Calculated properties

crystal & space group & functional & remark & volume [Å³/atom] & lab value \\
\hline
Pb2CdS3 & Cmcm & PBEsol & - & 23.9 & - \\
Lu5Ir2 & C2/c & r2SCAN+SOC & - & 24.0 & volume = 23.72 Å³/atom (diffraction) \\
BaSO4 & Pnma & r2SCAN & - & 14.5 & volume = 14.44 Å³/atom (diffraction) \\
Bi2SSeI2 & Pm & HSE06+D3 & - & 36.2 & - \\
Ta$_{4}$GaTe$_{2}$Se$_{2}$S$_{4}$ & Imm2 & PET-MAD-S 1.6 (machine-learned potential) & - & 23.1 & - \\
Cr$_{2}$CoB$_{2}$ & P4/mbm & SevenNet-l3i5 (machine-learned potential) & - & 8.9 & - \\
Ba2NiH4 & I4/mmm & r2SCAN & - & 17.0 & - \\
FePdNi2Pt & P1 & r2SCAN & - & 12.9 & - \\
SrCaTi$_{2}$O$_{6}$ & I$\bar{4}$2m & r2SCAN & - & 11.6 & - \\
TaMo$_{2}$ & P4/mmm & SevenNet-0 (machine-learned potential) & - & 16.7 & - \\
Ti$_{2}$TaSi$_{6}$ & C222 & r2SCAN+SOC & - & 14.1 & - \\
ScZr2Co & Pnma & r2SCAN & - & 20.2 & - \\
MoW$_{4}$Al & C2/m & SevenNet-0 (machine-learned potential) & - & 15.9 & - \\
IrRuRh3Pt2 & Cm & HSE12s & - & 13.8 & - \\
W3MoS7Se & Pm & rev-vdW-DF2 & - & 18.3 & - \\
HfTi2O & Cmmm & r2SCAN+D3(BJ) & - & 14.3 & - \\
CaPd$_{3}$Al$_{2}$ & P6/mmm & SevenNet-0 (machine-learned potential) & - & 18.1 & - \\
Cu2TeS & P21 & r2SCAN & - & 20.7 & - \\
Pb$_{2}$Ti$_{4}$O$_{9}$F$_{2}$ & C2/m & PBEsol & - & 12.3 & - \\
W$_{3}$S$_{2}$Te$_{4}$ & P$\bar{6}$m2 & rev-vdW-DF2 & - & 23.6 & - \\
Ti5WGe2Si2 & Cmmm & r2SCAN & - & 15.3 & - \\
Sn2Ge5C & Pm & GFN1-xTB (tight binding) & - & 22.0 & - \\
Zn3STeSe & Cc & r2SCAN & - & 23.4 & - \\
V$_{8}$N & P4$_{2}$/mnm & r2SCAN & - & 12.4 & - \\
wolframite-type MgMoO4 & P2/c & HSE06 & - & 10.8 & MgMoO4 (C2/m): volume = 13.23 Å³/atom (293 K, diffraction) \\
HfAuCuIn & F$\bar{4}$3m & PBEsol & - & 17.4 & - \\
SnIrPtO$_{6}$ & Cm & LDA & doubtful & 11.5 & - \\
γ-ZrH & - & PBEsol & - & 12.7 & volume = 13.01 Å³/atom (diffraction) \\
Cd4ZnS3Se2 & Cm & PET-OMAD-S (machine-learned potential) & - & 24.8 & - \\
tetragonal CePdAl$_{3}$ & - & PBEsol & - & 19.2 & - \\
PtSeS & P2/m & rev-vdW-DF2 & - & 20.5 & - \\
Y$_{6}$Ga$_{2}$Se$_{9}$S$_{3}$ & P1 & MACE-MPA-0 (machine-learned potential) & - & 25.6 & - \\